Calculated properties

- AlGa₄N₂As₃ (space group R3m), (0001)-plane biaxial strain: +0.5%: optB86b-vdW calculated band gap 0.0 eV
- Ru₂LaGeP (space group I4mm), constrained to the SrRu₂GeP lattice: HISS+SOC calculated band gap 0.0 eV
- MoNb2N3 (space group P63/mmc): SCAN calculated band gap 0.0 eV
- Re₂V (space group I4/mmm): HSE06 calculated band gap 0.0 eV
- delafossite PdCoO2 (space group R-3m): PBEsol calculated band gap 0.0 eV; vs expt.: band gap 0 eV (a metal, no gap)
- Sr₅OSe₄ (space group I4/mmm), external pressure of 1 GPa: optB88-vdW calculated band gap 1.8 eV
- Ge₇C (space group Amm2): PBEsol calculated band gap 0.0 eV
- InCdCsBr₂Cl₄ (space group C2), constrained to the CsZnInBr₂Cl₄ lattice: HSE06 calculated band gap 4.6 eV